compound; space group; system; method; remark; result; observed
trigonal Y₂Al₅BN₈; P3m1; -; PBEsol; -; average electron effective mass 0.34 m_0; -
CrW3CN3; P3m1; -; r²SCAN; -; theoretical energy band gap 0.00 eV; -
SnGeSi8; R3m; -; SevenNet-0 (machine-learned potential); -; formation enthalpy 0.05 eV atom⁻¹; -
ZrTe2O8; P-3m1; -; r²SCAN; doubtful; direction-averaged hole mass mh (harmonic mean) 2.696 m_0; -
rhombohedral strontium orthovanadate (Sr₃V₂O₈); R-3m; [0001] axis strained uniaxially by +1.2%; r²SCAN; -; average electron effective mass 2.20 m_0; -
w-indium nitride; -; strained +1.5% in shear between [11-20] and [0001]; PBE+D3(BJ); without LO-TO splitting; highest phonon wavenumber at q = 0 (without LO–TO splitting) 541 cm-1; InN (F-43m): highest zone-centre phonon 457 cm⁻¹ (film, Raman scattering)
rhombohedral ordered In₀.₅Al₀.₅Sb; R3m; under 2 GPa pressure; PBE; -; average volume per atom 31.8 Å^3/atom; -
rhombohedral ordered Mg₀.₅Zn₀.₅O; R3m; -; PBE; doubtful: it includes the strain energy of another functional's geometry; formation enthalpy -1.99 eV atom⁻¹; -
monoclinic ordered In₀.₇₅Ga₀.₂₅N; Pm; ε_biax = -0.75% in the (001) plane; PBE; -; "elastic strain energy 1.307 meV atom⁻¹; avg. in-plane stress (+ = tension) -1.758 GPa"; -
Cd2Zn2S3Se; P3m1; -; PBEsol; -; average electron effective mass 0.12 m_0; -
L12 ZrIr₃; -; -; revPBE; -; "average DOS within approximately ±0.2 eV of the Fermi level 0.701 states/eV per atom; avg. Fermi velocity vF 5.028 10⁵ m/s"; -
monoclinic LaY₅O₉; Cm; -; HSE06@PBE; -; theoretical energy band gap 5.63 eV; -
Hf2ZrS2Se4; -; sheet; LDA; -; E_vac − E_CBM 5.38 eV; -
cubic aluminum fluoride; -; ε_biax = -3% in the (001) plane; LDA; -; average electron effective mass 0.57 m_0; -
WMoS3Te; Imm2; -; PBE+D3(BJ); doubtful: the gap is so narrow that the bands may be crossed or inverted; theoretical energy band gap 0.14 eV; -
cubic Sc₃Tl; Pm-3m; -; SevenNet-l3i5 (machine-learned potential); without LO-TO splitting; highest phonon wavenumber at q = 0 (without LO–TO splitting) 200 cm-1; -
orthorhombic ordered Ge₀.₇Sn₀.₃; Imm2; -; SevenNet-l3i5 (machine-learned potential); without LO-TO splitting; highest phonon wavenumber at q = 0 (without LO–TO splitting) 224 cm-1; -
Pb3Hf2SnO9; Pm; on the lattice of Pb3Ti2SnO9; PBEsol; doubtful; direction-averaged hole mass mh (harmonic mean) 0.680 m_0; -
rhombohedral InFeO₃; R32; -; PBE; -; total magnetic moment per atom 0.00 Bohr magnetons per atom; -
tetragonal ordered Si₀.₅Ge₀.₂₅Sn₀.₂₅; P-4m2; ε_biax = -0.75% in the (001) plane; PBE; -; "elastic strain energy 1.104 meV atom⁻¹; avg. in-plane stress (+ = tension) -0.895 GPa"; -
trigonal Ta₂NbCrN₄; P3m1; -; PBE; -; "a 3.151 angstrom; lattice constant c 11.60 angstrom; crystallographic density Dx 9.374 g cm⁻³; mean distance to the closest neighbouring atom 1.954 angstrom; shortest bond length from Cr to its first coordination sphere 1.871 angstrom; longest Cr bond length in the first coordination shell 1.941 angstrom"; -
orthorhombic Mn₃PtZn₄; Cmmm; (100)-layered antiferromagnetic order; PBE; -; "average DOS within approximately ±0.4 eV of the Fermi level 0.620 states/eV per atom; largest local magnetic moment (spin contribution) 3.402 Bohr magnetons"; -
monoclinic ordered WS₁.₅Se₀.₅; Cm; under 2 GPa pressure; PBE0@PBE; -; theoretical energy band gap 1.83 eV; -
cubic ZrPtGe; F-43m; -; AM05; -; average volume per atom 19.3 Å^3/atom; ZrPtGe (Pnma): volume 16.91 Å³/atom (295 K, diffraction)
hexagonal Mg2Ni; P6222; +1.5% biaxial strain in the (10-10) plane; MACE-MPA-0 (machine-learned potential); -; "elastic strain energy 2.822 meV atom⁻¹; avg. in-plane stress (+ = tension) 1.708 GPa"; -
orthorhombic BiTaSe₄; Cmmm; -; PBEsol; -; formation enthalpy -0.32 eV atom⁻¹; -
hexagonal gallium nitride (GaN); P6₃/mmc; -; rev-vdW-DF2; -; average volume per atom 15.7 Å^3/atom; GaN (P63mc): volume 11.52 Å³/atom (diffraction)
cubic zirconium silicate (ZrSiO₄); F-43m; fixed GeSiO₄ cell; LAK; -; theoretical energy band gap 4.89 eV; unstrained ZrSiO4 (body-centred tetragonal, I41/amd): band gap 6.5 eV (approximate)
MgSO4; Cmcm; -1% biaxial strain in the (001) plane; LAK; doubtful; direction-averaged hole mass mh (harmonic mean) 2.046 m_0; -
BN; P-6m2; +3% biaxial strain in the (0001) plane; HSE06@PBE; -; theoretical energy band gap 5.46 eV; unstrained BN (P-6m2): optical gap 6.04 eV (deep-UV cryogenic micro-photoluminescence of the exciton)
orthorhombic Ta₂CrSi₆; C222; -; PBE; -; formation enthalpy -0.38 eV atom⁻¹; -
rhombohedral Lu₃AsSe₃; R3m; -; revPBE; -; theoretical energy band gap 0.76 eV; -